{"compound": "skutterudite Co2Ge3S3", "space_group": "R-3", "method": "r2SCAN", "atomic volume [Å^3/atom]": 16.0}
{"compound": "V2Ga4O9", "space_group": "No. 165", "method": "r2SCAN", "atomic volume [Å^3/atom]": 9.8}
{"compound": "Ba3Si4P6", "space_group": "No. 11", "method": "r²SCAN+rVV10", "atomic volume [Å^3/atom]": 24.0, "lab value": "volume = 23.99 Å³/atom (diffraction)"}
{"compound": "Zn5Au5Sr2", "space_group": "No. 65", "method": "r2SCAN", "atomic volume [Å^3/atom]": 19.7}
{"compound": "InKSe2", "space_group": "No. 122", "method": "HSE06+D3", "atomic volume [Å^3/atom]": 30.3, "lab value": "InKSe2 (C2/c): volume = 31.17 Å³/atom (diffraction)"}
{"compound": "WC-type molybdenum monophosphide", "method": "r2SCAN", "atomic volume [Å^3/atom]": 14.4, "lab value": "volume = 14.35 Å³/atom (diffraction)"}
{"compound": "Mg2ZrO4", "space_group": "C2/m", "method": "r²SCANh", "atomic volume [Å^3/atom]": 12.8}
{"compound": "Ca4Rh3", "space_group": "C2/c", "method": "r2SCAN", "atomic volume [Å^3/atom]": 24.5}
{"compound": "Li3As (trilithium arsenide)", "space_group": "No. 194", "method": "HSE06+D3", "atomic volume [Å^3/atom]": 14.3, "lab value": "volume = 16.27 Å³/atom (diffraction)"}
{"compound": "Ga2Sc", "space_group": "No. 74", "method": "r2SCAN", "atomic volume [Å^3/atom]": 17.7, "lab value": "volume = 18.06 Å³/atom (diffraction)"}
{"compound": "Al3Ag7", "space_group": "No. 38", "method": "r2SCAN", "atomic volume [Å^3/atom]": 16.5}
{"compound": "RuMn2Ba3O9", "space_group": "No. 12", "method": "r²SCAN+U", "atomic volume [Å^3/atom]": 13.6}
{"compound": "half-Heusler SnAuSc", "space_group": "No. 216", "method": "r2SCAN", "atomic volume [Å^3/atom]": 22.5, "lab value": "volume = 22.04 Å³/atom (diffraction)"}
{"compound": "AgAlGeSe4", "space_group": "I-4", "method": "r²SCANh", "atomic volume [Å^3/atom]": 25.4}
{"compound": "AgAl5S8", "space_group": "P-4", "method": "r2SCAN", "atomic volume [Å^3/atom]": 21.3}
{"compound": "SnCdSrSe4", "space_group": "No. 40", "method": "r²SCAN+rVV10", "atomic volume [Å^3/atom]": 29.1}